| Compound | Case | Theory | Remark | Highest phonon wavenumber at q = 0 (without LO–TO splitting) [cm^-1] | lab value |
|---|---|---|---|---|---|
| NiAs-type BaO | uniaxially strained by +2.4% along [1-100], zero transverse strain | rigid-ion Morse (force field) | without LO-TO splitting | 453 | unstrained BaO (Fm-3m): highest zone-centre phonon 146 cm⁻¹ (infrared TO mode) |